Calculated properties

SiO2 (P6322) (-0.8% uniaxial strain along [0001]) was studied in PET-OMat-S (machine-learned potential), where its volume equals 16.2 Å³/atom. In the lab, unstrained SiO2 (P3221) shows a volume of 12.58 Å³/atom (298 K, diffraction).
ZrMoGaC (P3m1) was studied in GGA-PBEsol, where its volume equals 14.6 Å³/atom.
Within r²SCAN, Li3N (Cmcm) is found to have a volume of 8.4 Å³/atom. Experimentally, Li3N (P6/mmm) has a volume of 11.36 Å³/atom (diffraction).
Within GGA-PBEsol, BaSrLaFeO6 (F-43m) (remark: not the ground state) is found to have a volume of 14.2 Å³/atom.
Within r²SCAN, ZnAl2GeN4 (I-42m) is found to have a volume of 10.9 Å³/atom.
Within r²SCAN, stannite SnCdCu2S4 (I-42m) (-1% uniaxial strain along [110]) is found to have a volume of 21.1 Å³/atom.
Within HSE06+D3, C12H14N2O2Te4 (P21/c) is found to have a volume of 13.3 Å³/atom.
Within HSE, AuCuZn2 (Pmmn) (-0.8% biaxial strain in the (001) plane) is found to have a volume of 14.4 Å³/atom. Measurements on unstrained AuCuZn2 (Fm-3m) find a volume of 14.38 Å³/atom (diffraction).